Simulation summary

## SrLaCuO4 [Cmmm, orthorhombic], biaxially strained by -1.6% in the (001) plane
PBEsol results
volume: 12.7 Å³ per atom

## NbMoRuCo [Pmmm, orthorhombic], biaxially strained by -0.5% in the (100) plane
LDA results
density of states within about 0.2 eV of the Fermi level: 1.049 states/eV per atom
mean Fermi velocity: 4.642 10⁵ m/s
energy relative to the unstrained cell: 0.606 meV/atom
mean in-plane stress, positive in tension: -1.405 GPa

## Mo2STe3 [P3m1]
MACE-MPA-0 (machine-learned potential) results
remark: doubtful: it includes the strain energy of another functional's geometry
energy of formation: -0.38 eV per atom

## manganese titanate [R3c, rhombohedral], biaxially strained by +3% in the (0001) plane
r²SCAN results
largest spin moment on one atom: 4.481 μB
energy relative to the unstrained cell: 19.88 meV/atom
mean in-plane stress, positive in tension: 9.940 GPa
experimental value: unstrained MnTiO3 (R3c): ordered moment 3.9 μB (for Mn, 2 K, neutron diffraction)

## ordered AlSe0.5S0.5, isolated sheet, in-plane strain: +1.5%, biaxial
PBEsol results
electron affinity: 4.09 eV

## ordered Sb2Se1.5Te1.5 [C2/m, monoclinic], pressurized to 3 GPa
PBE+D3(BJ) results
volume: 27.5 Å³ per atom

## CuMnSb [I-4m2, tetragonal]
PBE results
energy of formation: 0.09 eV per atom

## Cs2BaHfS4 [P-3m1]
PBEsol results
density of states within about 0.2 eV of the Fermi level: 0.790 states/eV per atom

## Pb2CaI6 [P3m1, trigonal], ε_biax = +1.5% in the (0001) plane, all other strains zero
HSE06@PBE results
theoretical band gap: 2.99 eV

## ordered Ba0.5Sr0.5O [R-3m, rhombohedral], biaxially strained by -3% in the (0001) plane
PBE results
remark: doubtful
hole mass (harmonic mean over directions): 1.042 m_e

## Ba3GeO5 [I4/mcm], +1.5% biaxial strain in the (001) plane
PBE results
volume: 18.2 Å³ per atom

## ordered SnSe1.25S0.75 [Cm, monoclinic]
PBE+D3(BJ) results
hole mass (harmonic mean over directions): 0.769 m_e
shear modulus (Hill average): 20.82 GPa
Young's modulus (Hill average): 51.96 GPa
Poisson's ratio (Hill average): 0.248

## In2TeS [R-3m]
PBE results
lattice constant a: 4.237 Å
lattice constant c: 20.78 Å
density: 6.003 g/cm³
mean distance to the nearest neighbour: 2.950 Å

## cubic magnesium stannide
PET-OMat-S (machine-learned potential) results
volume: 26.3 Å³ per atom
experimental value: volume 25.73 Å³/atom (diffraction)

## HfMn3Fe3Ge6 [P2], +2% uniaxial strain along [100], other dimensions held
PBEsol results
net moment: 0.76 μB per atom

## Ga2AlPAs2 [P3m1, trigonal], biaxially strained by +0.75% in the (11-20) plane
HSE06@PBE results
theoretical band gap: 1.74 eV

## PbSi3C2Ge2 [P3m1, trigonal]
GFN1-xTB (tight binding) results
elastic constant C33: 139.1 GPa
elastic constant C44: 7.29 GPa

## NiAu [R-3m], -1% biaxial strain in the (0001) plane
PBE results
lattice constant a: 2.781 Å
lattice constant c: 12.99 Å
density: 14.64 g/cm³
mean distance to the nearest neighbour: 2.695 Å
shortest distance from Ni to its first shell of neighbours: 2.695 Å
longest distance from Ni to its first shell of neighbours: 2.781 Å

## Pb2TiSnO6 [P4/mmm, tetragonal]
revPBE results
theoretical band gap: 1.88 eV

## antifluorite lithium oxide, biaxially strained by +1.2% in the (110) plane
PET-MAD-S 1.6 (machine-learned potential) results
remark: without LO-TO splitting
top optical phonon: 560 cm⁻¹
experimental value: unstrained Li2O (antifluorite, Fm-3m): highest zone-centre phonon 520 cm⁻¹ (powder, Raman spectroscopy)

## zinc-blende ZnO
PBE results
Poisson's ratio (Hill average): 0.359
longitudinal speed of sound in a polycrystal: 5.771 km/s
transverse speed of sound in a polycrystal: 2.709 km/s
elastic Debye temperature: 392.3 K
experimental value: ZnO (wurtzite, P63mc): Poisson's ratio 0.356 (Voigt average from measured single-crystal stiffnesses), Debye temperature 416 K (calorimetric, low-temperature limit); ZnO (zincite, P63mc): longitudinal speed of sound 6.4 km/s, transverse speed of sound 2.95 km/s

## Zn6GaSb [P-6m2, hexagonal]
rev-vdW-DF2 results
density of states within about 0.2 eV of the Fermi level: 0.372 states/eV per atom

## Ni2GeSi [Pmc21], -1.5% biaxial strain in the (001) plane
PBE results
density of states at the Fermi level: 0.280 states/eV per atom

## BN [P-6m2]
LDA results
shear modulus (Hill average): 99.10 GPa
Young's modulus (Hill average): 242.3 GPa
elastic constant C11: 931.7 GPa
elastic constant C12: 226.5 GPa
elastic constant C13: 0.55 GPa
experimental value: BN (cubic, F-43m): shear modulus 405 GPa (polycrystal, 298 K); BN (α, P63/mmc): Young's modulus 84.83 GPa (ceramic, 298 K, hot-pressed, parallel to pressing direction)